{"compound": "Ta2Si3Ge", "space_group": "#38", "method": "PBEsol", "volume [Å³/atom]": 14.8}
{"compound": "CuHgF5 (copper mercury fluoride)", "space_group": "#12", "system": "substitutional Cd impurity at the Hg site, 1 in 4", "method": "vdW-DF2", "net spin moment of the cell [μB]": 0.019, "largest spin moment on one atom [μB]": 0.833}
{"compound": "intermetallic Y5ScCu4", "space_group": "#123", "method": "PET-OMat-S (machine-learned potential)", "elastic constant C44 [GPa]": 35.42, "Poisson's ratio (Hill average)": 0.289, "longitudinal speed of sound in a polycrystal [km/s]": 4.224, "transverse speed of sound in a polycrystal [km/s]": 2.301, "elastic Debye temperature [K]": 271.0}
{"compound": "intermetallic TiAl2", "space_group": "#65", "system": "substitutional Li impurity at the Al site (site 1 of 3), 1 in 24", "method": "SevenNet-l3i5 (machine-learned potential)", "substitution energy [eV]": 0.81}
{"compound": "CsGaH4 (cesium gallium hydride)", "space_group": "#62", "system": "substitutional Sn impurity at the Ga site, 12.5% Sn", "method": "PBEsol", "net spin moment of the cell [μB]": 1, "largest spin moment on one atom [μB]": 0.161}
{"compound": "intermetallic Fe3Co8NiPd", "space_group": "#8", "method": "PBEsol", "density [g/cm³]": 9.378, "mean distance to the nearest neighbour [Å]": 2.430, "lattice constant a [Å]": 14.66, "lattice constant b [Å]": 3.503, "lattice constant c [Å]": 5.563, "β of the conventional cell [°]": 94.53}
{"compound": "wolframite-type NiMoO4", "system": "substitutional F impurity at the O site (next to 1 Mo and 2 Ni), 1 in 16", "method": "r²SCAN", "remark": "not the ground state", "net spin moment of the cell [μB]": 7, "largest spin moment on one atom [μB]": 1.623}
{"compound": "intermetallic TiNb6Ga", "space_group": "#38", "system": "substitutional Mo impurity at the Ti site, 1 in 4", "method": "r²SCAN", "lattice constant a [Å]": 3.373, "lattice constant b [Å]": 9.100, "lattice constant c [Å]": 9.123, "mean distance from the doped site to its 14 nearest neighbours [Å]": 3.008, "change in volume per atom [%]": -0.244}
{"compound": "PbSnO3 (lead tin oxide)", "space_group": "#167", "system": "(11-20) slab, 5.8 Å film", "method": "HSE06", "computed band gap [eV]": 4.51, "measured": "bulk PbSnO3 (Fd-3m): band gap 2.8 eV (powder, UV-vis diffuse reflectance)"}
{"compound": "MgBe2N2 (magnesium beryllium nitride)", "space_group": "#164", "system": "(10-11) slab, 13.6 Å film", "method": "PBEsol", "surface energy [J/m2]": 1.24}
{"compound": "intermetallic Ti2Pt3Zn2", "space_group": "#166", "method": "SevenNet-0 (machine-learned potential)", "remark": "without LO-TO splitting", "top optical phonon [cm-1]": 198}
{"compound": "(1 0 1) intermetallic Zr2Co2Au surface", "space_group": "#127", "system": "10.3 Å film", "method": "r²SCAN", "mean distance to the nearest neighbour [Å]": 2.521, "distance between the film's outermost nuclei [Å]": 9.477, "shortest distance between two atoms [Å]": 2.373}
{"compound": "intermetallic BaRh2In", "space_group": "#194", "method": "HISS", "computed band gap [eV]": 0.00}
{"compound": "(1 1 0) intermetallic Ti4InGa surface", "space_group": "#12", "system": "11.4 Å film", "method": "LDA", "remark": "doubtful: it includes the strain energy of another functional's geometry", "surface energy [J/m2]": 2.18}
{"compound": "CdZnSe2 (cadmium zinc selenide)", "space_group": "#31", "method": "HSE06", "computed widest gap near the Fermi level [eV]": 1.818, "computed gap between filled and empty levels [eV]": 1.818, "measured": "CdZnSe2 (alloy, F-43m): band gap 2.1 eV (experimental value quoted from Adachi's 2009 compilation)"}
{"compound": "MgSnF6", "space_group": "R-3", "system": "(11-20) surface, 10.6 Å film", "method": "HSE06", "mean distance to the nearest neighbour [Å]": 1.948, "distance between the film's outermost nuclei [Å]": 10.44, "shortest distance between two atoms [Å]": 1.891}
{"compound": "ZnGa2Se3Te", "space_group": "#5", "method": "TASK", "computed band gap [eV]": 2.13}
{"compound": "intermetallic RhPdZnGa", "space_group": "#99", "method": "SevenNet-l3i5 (machine-learned potential)", "volume [Å³/atom]": 14.5}
{"compound": "Mn2Al3Si2 (manganese aluminum silicide)", "space_group": "#8", "method": "SevenNet-0 (machine-learned potential)", "bulk modulus [GPa]": 142}
{"compound": "(1 1 0) intermetallic Sc5Pd4Zn surface", "space_group": "#123", "system": "4.6 Å film", "method": "PBEsol", "density of states within about 0.2 eV of the Fermi level [states/eV per atom]": 0.892}
{"compound": "RePtFe2", "space_group": "C2/m", "method": "BLYP", "remark": "not the ground state; doubtful: it includes the strain energy of another functional's geometry", "energy of formation [eV/atom]": 0.11}
{"compound": "intermetallic Ca4AuAg2", "space_group": "#166", "method": "vdW-DF-cx", "density of states within about 0.4 eV of the Fermi level [states/eV per atom]": 0.682}
{"compound": "Cu2ZnIn2S5 (copper zinc indium sulfide)", "space_group": "#8", "method": "r²SCAN", "volume [Å³/atom]": 20.9}
{"compound": "WCrB (tungsten chromium boride)", "space_group": "#62", "system": "neutral missing W atom, 24-atom cell", "method": "r2SCAN+rVV10", "density of states within about 0.4 eV of the Fermi level [states/eV per atom]": 0.517}